Formula; Symmetry; Case; measured; Theory; Calculated band gap [eV]
GaSe; P-6m2; sheet, 2 layers; GaSe (trilayer, P-6m2): band gap = 2.3 eV (few layers, film, 3 layers, scanning tunnelling spectroscopy); HSE06@PBE; 2.20
ordered Sb2Se1.5Te1.5; Pm, #6; nanosheet, 1L; bulk Sb2Se1.5Te1.5 (alloy): optical gap = 0.09 eV (optical properties); PBE+D3(BJ); 0.45
(111)-oriented vacancy-ordered double perovskite SnRb2Br6 surface; -; 6.1 Å thick film; -; HSE06@PBE; 2.84
YScIn2Al8N12; Cm; -; -; r2SCAN+rVV10; 2.92
(100)-oriented MgGeO3 surface; C2/m, #12; 12.4 Å thick film; bulk MgGeO3 (Pbca): optical gap = 5.68 eV (polycrystal, 295 K, diffuse reflectance); GGA-PBE; 2.97
TiO2(B); C2/m, #12; (001) surface, 12.7 Å thick film; TiO2 (TiO2 (B), C2/m): band gap = 3.0 eV (n-type); LDA; 2.34
(10-10)-oriented WTeO6 surface; R-3, #148; 5.9 Å thick film; -; HSEsol; 3.45
orthorhombic GeS; Pnma; sheet, 1 layer; GeS (Pnma): band gap = 1.6 eV (nanostructure, 60 layers, absorption edge); LDA; 1.55
Al4As3Sb; Cm; -; -; HSE06@PBE; 1.64
In3Al2BP3Sb3; P31m; -; -; HSE06@PBE; 0.99
(001)-oriented HfBa2O4 surface; I4/mmm, #139; 13.5 Å thick film; -; HSE06@PBE; 3.98
ZrHfGe2O8; I-4m2, #119; -; -; HSE06; 5.96
Hf4BNO2; P2/m, #10; -; -; GGA-PBE; 0.00
Zn2PBr; R3m, #160; nanosheet, thickness of 2 layers; -; HSE06; 0.95
SiV2MoO10; P-4, #81; -; -; vdW-DF-C09; 1.59
MgAg2La; Fm-3m, #225; -; -; SCAN; 0.00